Simulation summary

PET-OMat-S (machine-learned potential) gives ordered Cs₀.₅K₀.₅ZnP [P3̄m1] (remark: without LO-TO splitting) an ω_max(Γ) of 297 cm-1.

HSE06 hybrid DFT predicts that ZrTa₅ [Cmmm] (remark: without LO-TO splitting) has an ω_max(Γ) of 176 cm-1.

HISS predicts that MgHg4S5 [I-4m2] has a calculated band gap Eg of 1.37 eV.

In the lab, unstrained ZnGa2O4 (Fd-3m) shows a highest zone-centre phonon of 714 cm⁻¹ (Raman). r2SCAN meta-GGA gives cubic spinel zinc gallate (+3% uniaxial strain along [110], other dimensions held) (remark: without LO-TO splitting) an ω_max(Γ) of 682 cm-1.

r2SCAN meta-GGA predicts that In₂CdSiP₄ [I4̄2m] has a harmonic mean of the directional hole effective masses of 0.346 mₑ and a maximum zone-centre phonon frequency ω_max of the modelled cell of 454.5 cm-1.

r2SCAN meta-GGA predicts that Ga₂MoVSc₂ [P4̄m2] has a lowest zone-center optical phonon frequency (negative if imaginary) of 113.0 cm-1.

DD-PBE0+SOC gives Ga₂AgLiS₄ [I4̄2m] a calculated band gap Eg of 2.82 eV.

rVV10 predicts that sodium (Na) [Im3̄m] (-2.25% biaxial strain in the (111) plane) (remark: doubtful: the k-mesh, or the interpolation on it, may be too coarse) has a ΔE vs. the undeformed cell of 2.324 meV per atom.

DFT (PBEsol) predicts that Ta₂AgLiO₆ [R3] has a vt (polycrystal) of 2.849 km s⁻¹ and a Debye temperature from elastic constants of 420.1 K.

optB86b-vdW+SOC predicts that paramontroseite VO2 [Pnma] (+2.4% biaxial strain in the (010) plane) has a mean density of states in a window of roughly ±0.4 eV centred on EF of 0.529 states/eV per atom, a largest local magnetic moment (spin contribution) of 1.031 Bohr magnetons and a maximum absolute local orbital moment of 0.026 Bohr magnetons.

rMS-RPBEl gives TiLiNO [P6̄m2] a harmonic mean of the directional hole effective masses of 1.172 mₑ.

DFT (PBEsol) gives InGaAl2P4 [P-4m2] (remark: without LO-TO splitting) an ω_max(Γ) of 452 cm-1.